First-principles data

Co2Pt2Ni4Si3Ge (space group I4mm) by PET-OMat-S (machine-learned potential) => volume 12.4 Å³ per atom
KCuH₂ (space group I-42d) by GGA-PBEsol => volume 13.1 Å³ per atom
Mo3Rh (space group Pm-3n) by r²SCAN => volume 15.3 Å³ per atom
pyrite-type iron ditelluride by LDA => volume 19.2 Å³ per atom; vs experimental value: FeTe2 (Pnnm): volume = 21.44 Å³/atom (diffraction)